{"formula": "orthorhombic Sn2AsBr", "sg": "Amm2, #38", "xc": "rev-vdW-DF2", "cell volume per atom [Å3/atom]": 28}
{"formula": "rhombohedral Mn2SnTiO6", "sg": "R3, #146", "xc": "DFT-PBE", "calculated band gap [eV]": 0.8}
{"formula": "tetragonal SrCd2Ge2", "sg": "I4/mmm, #139", "xc": "r2SCAN+rVV10", "N(E) within ~0.2 eV of E_F [states/eV per atom]": 0.373}
{"formula": "BaNi2PAs", "sg": "I4mm", "case": "+0.5% biaxial strain in the (001) plane", "xc": "DFT-PBEsol", "cell volume per atom [Å3/atom]": 19}
{"formula": "orthorhombic WMoO6", "sg": "Pmma, #51", "xc": "DFT-PBE", "longest W–X distance (X = first-shell neighbor) [angstrom]": 1.913}
{"formula": "trigonal PbZnSeTe", "sg": "P3m1, #156", "xc": "DFT-PBEsol", "remark": "without LO-TO splitting", "top zone-centre optical mode [1/cm]": 204}
{"formula": "cubic BaTiO3", "sg": "Pm-3m", "case": "+2% uniaxial strain along [111]", "xc": "DFT-PBEsol", "remark": "doubtful", "harmonic average of the effective mass of holes over crystal directions [m0]": 1.143}
{"formula": "Sb2Te3", "case": "isolated sheet, under an in-plane biaxial strain of -1%", "xc": "DFT-r2SCAN", "remark": "without LO-TO splitting", "top zone-centre optical mode [1/cm]": 179}
{"formula": "cubic VPt3", "sg": "Pm-3m, #221", "xc": "DFT-r2SCAN", "N(E) within ~0.2 eV of E_F [states/eV per atom]": 0.912, "mean Fermi speed [10⁵ m/s]": 3.153, "spin polarization P close to the Fermi level [%]": 58.09, "arithmetic mean of the Voigt and Reuss shear moduli [GPa]": 118.6, "E_VRH [GPa]": 307.5, "C11 [GPa]": 370.6}
{"formula": "monoclinic Pb2ZrSnSe6", "sg": "Cm, #8", "case": "+0.75% shear, axes [100] and [010]", "xc": "PET-OMat-S (machine-learned potential)", "total energy per atom referenced to zero strain [meV/atom]": 0.052, "σ_shear [GPa]": 0.069}
{"formula": "monoclinic Mo12Pt2AgAl", "sg": "P2/m, #10", "case": "ε_biax = -3% in the (010) plane", "xc": "DFT-PBE", "calculated band gap [eV]": 0.0}
{"formula": "β-NaS", "sg": "P63/mmc, #194", "case": "ε_biax = +3% in the (11-20) plane", "xc": "PET-MAD-S 1.6 (machine-learned potential)", "cell volume per atom [Å3/atom]": 23, "lab value": "unstrained NaS (R-3m): volume 26.23 Å³/atom (diffraction)"}